DFT results

Q: What does r2SCAN meta-GGA give for Ag2In in R3m?
A: The average volume per atom is 19.4 Å³ per atom.

Q: What does N12 give for MnPdCuGe2 in No. 119?
A: The average volume per atom is 14.9 Å³ per atom.

Task: estimate the HSE06 hybrid DFT result for ScRu2GeP in No. 107.
Answer: average volume per atom 15.5 Å³ per atom

Q: What does r2SCAN meta-GGA give for La2RhNiB2N2 in No. 115?
A: The average volume per atom is 13.5 Å³ per atom.

Task: estimate the PET-OMat-S (machine-learned potential) result for PtPdCoNi3 in No. 160.
Answer: average volume per atom 12.5 Å³ per atom

Q: What does r2SCAN meta-GGA give for InAlN2 in R-3m?
A: The average volume per atom is 10.4 Å³ per atom.

Q: What does PET-OMat-S (machine-learned potential) give for La2ZnPtO6 in No. 148?
A: The average volume per atom is 12.9 Å³ per atom.

Q: What does HSE06+D3 give for ZnPSe2S in P-1?
A: The average volume per atom is 22.2 Å³ per atom.

When Co2Si (Pnma) is measured, the volume is 10.89 Å³/atom (diffraction).
Q: What does DFT-LDA give for Co2Si in Fm-3m?
A: The average volume per atom is 11.5 Å³ per atom.

Task: estimate the PET-OMat-S (machine-learned potential) result for PtPd2 in No. 63 (-4.5% axial strain in the [001] direction).
Answer: average volume per atom 15.3 Å³ per atom

Q: What does r2SCAN meta-GGA give for CuAuSn in No. 139 (biaxially strained by +1% in the (001) plane)?
A: The average volume per atom is 18.2 Å³ per atom.

Task: estimate the DFT (PBEsol) result for Ge2C in No. 119.
Answer: average volume per atom 15.0 Å³ per atom